First-principles data

Crystal & Symmetry & System & experiment & Functional & Result \\
\hline
RbTi$_2$NbBi$_4$ & C2/m, monoclinic & - & - & r2SCAN & heat of formation -0.3 eV per atom \\
rock salt strontium telluride & - & - & - & r2SCAN, averaged at 300 K & average effective mass of holes 0.68 mₑ \\
Rb3SbO3 & P213 & - & - & r2SCAN & magnetic moment 0.0 μ_B/atom \\
ordered Cs$_{0.5}$Rb$_{0.5}$Cl & Pmma, orthorhombic & - & - & r2SCAN+rVV10 & heat of formation -2.3 eV per atom \\
NaPb$_6$Sn & Fm$\bar{3}$m, cubic & - & - & r2SCAN+rVV10 & computed E$_{gap}$ 0.0 eV \\
Ca2La3Ge3 & P63/mcm & - & - & r2SCAN & v$_F$ (rms) 3.42 10⁵ m/s \\
Na$_2$O$_2$ (sodium peroxide) & Cmce, orthorhombic & - & - & r2SCAN+rVV10 & static dielectric constant κ 5 \\
Ca2PN3 & Cmc21 & - & - & r2SCAN & volumetric mass density 3.08 g cm⁻³; atomization energy per atom 4.88 eV per atom \\
SrRu$_2$Sb$_2$ & I4/mmm, tetragonal & - & - & isotropic Eliashberg theory in PBEsol & isotropic Eliashberg T$_c$ 0.0 K \\
NaSbS$_2$ (sodium antimony disulfide) & R$\bar{3}$m, rhombohedral & - & - & PBEsol, of the electrons alone, at long wavelengths & RI 3.128; optical anisotropy Δn 1.036 \\
CsK2As & Fm-3m & - & - & HSE06 & computed E$_{gap}$ 1.7 eV \\
Rb$_2$Zn(N$_3$)$_4$ & Pca2$_1$, orthorhombic & - & - & HSE06, on the structure from r2SCAN, of the electrons alone, at long wavelengths & Δn (HSE06) 0.225; refractive index from the HSE06 hybrid functional 1.606 \\
delafossite LuAgO2 & R-3m & - & - & r2SCAN & DOS effective mass of electrons m$_{de}$ 0.59 mₑ; lightest principal electron mass 0.32 mₑ; heaviest principal electron mass 0.83 mₑ; interband spacing to the next-higher band at the electron band edge 4.19 eV; hole DOS mass 4.37 mₑ; smallest principal effective mass of holes 0.93 mₑ \\
YB3O6 & P-6c2 & - & - & HSE06 & computed lowest direct bandgap 6.05 eV \\
ThPdIn & P$\bar{6}$2m, hexagonal & - & - & r2SCAN & volumetric mass density 10.75 g cm⁻³; energy relative to competing phases -54 meV per atom; atomization energy per atom 4.95 eV per atom; N(E$_F$) 0.48 per eV per atom \\
ThCl$_2$ (thorium dichloride) & P$\bar{3}$m1, trigonal & - & - & r2SCAN & transparency bandwidth above the lowest plasmon energy 0.00 eV; width of the energy window where the principal components of Re ε differ in sign 1.44 eV; C* 40; CIELAB lightness 70; a* (CIE 1976 L*a*b*) 8; b* value 39 \\
YCCl & C2/m, monoclinic & - & - & r2SCAN+rVV10 & heat of formation -1.5 eV per atom \\
CoNiCuGa3 & P2/m & - & - & r2SCAN & heat of formation -0.2 eV per atom \\
Ca$_4$Rh$_6$TlP$_6$ & Im$\bar{3}$m, cubic & temperature: 1200 & - & PET-MAD, by classical dynamics at 300 K & linear expansion coefficient α at 300 K from uMLIP molecular dynamics 13.0 ppm/°C \\
Nd$_2$CoAlO$_6$ & R$\bar{3}$, rhombohedral & - & - & r2SCAN+U & heat of formation -3.1 eV per atom \\
CaPd$_2$P$_2$ & I4/mmm, tetragonal & - & - & phonons alone in r2SCAN, at 300 K & r2SCAN electron mean free path at 300 K 7.2 nm \\
Sc$_5$N$_4$S & R$\bar{3}$m, rhombohedral & - & - & r2SCAN & volumetric mass density 4.15 g cm⁻³; energy relative to competing phases 25 meV per atom; atomization energy per atom 6.37 eV per atom; N(E$_F$) 0.18 per eV per atom \\
Sc$_2$BeC$_2$ & I4/mmm, tetragonal & - & - & r2SCAN+rVV10 & magnetic moment 0.0 μ_B/atom \\
ordered Ba$_{0.5}$Sr$_{0.5}$ZnO$_2$ & Amm2, orthorhombic & - & - & r2SCAN & heat of formation -2.3 eV per atom \\
MoPdPt & Imm2, orthorhombic & - & - & r2SCAN & magnetic moment 0.0 μ_B/atom \\
MoTe$_2$ (molybdenum ditelluride) & P6$_3$/mmc, hexagonal & - & band gap 1.0 eV (2H, bulk, indirect) & HSE06+D3 & computed E$_{gap}$ 0.9 eV \\
Na$_2$Hg$_3$SnBi$_4$ & Cm, monoclinic & - & - & r2SCAN & magnetic moment 0.0 μ_B/atom \\
Y$_2$Mo$_3$Sn$_4$ & Immm, orthorhombic & - & - & r2SCAN & V/N 23 Å³/atom \\
CrB-type YSi & Cmcm & - & - & PBEsol & minimum plasma frequency over all directions 2.12 eV; plasma frequency maximized over polarization directions 5.44 eV; v$_F$ (rms) 4.64 10⁵ m/s; product of bulk resistivity and electron mean free path 17.0 10⁻¹⁶ Ω m²; resistivity–mean free path product along the most favorable axis 8.0 10⁻¹⁶ Ω m²; highest ρλ among the transport axes 52.6 10⁻¹⁶ Ω m² \\
MoFeMn$_2$O$_6$ & P1 & - & MoFeMn2O6 (R3): ordered moment 4 μB (for Mn, 10 K, powder neutron diffraction) & r2SCAN+U & largest site-resolved magnetic moment 4.12 Bohr magnetons; μ_0M_s 0.00 T; lowest energy among non-FM spin configurations, referenced to FM -27 meV per magnetic atom \\
Pt2H & R3m & - & - & r2SCAN+rVV10 & heat of formation 0.1 eV per atom \\
BaIn$_8$ & P4/mmm, tetragonal & - & - & r2SCAN & width of the energy window where the principal components of Re ε differ in sign 0.00 eV; C* 2; CIELAB lightness 90; a* (CIE 1976 L*a*b*) 1; b* value 0.00; minimum plasma energy over polarizations 3.99 eV \\